Calculated properties

Q: What does r²SCAN give for a neutral V_Ga center (site 3 of 3) in Mg₆InGa₅ (space group C2/m, #12) (24-atom supercell, elemental reference states)?
A: The E_form is 0.78 eV.

Q: What does HISS give for Cu₃Nb₂O₈ (space group P1̄, #2) (remark: not the ground state)?
A: The calculated E_gap (HOMO-LUMO) is 3.834 eV and the maximum local spin moment is 0.792 μB.
Experimentally, it has an ordered moment of 0.89 μB (for Cu, the larger of two copper sites' moments, at 1.6 K, by neutron diffraction, on a powder).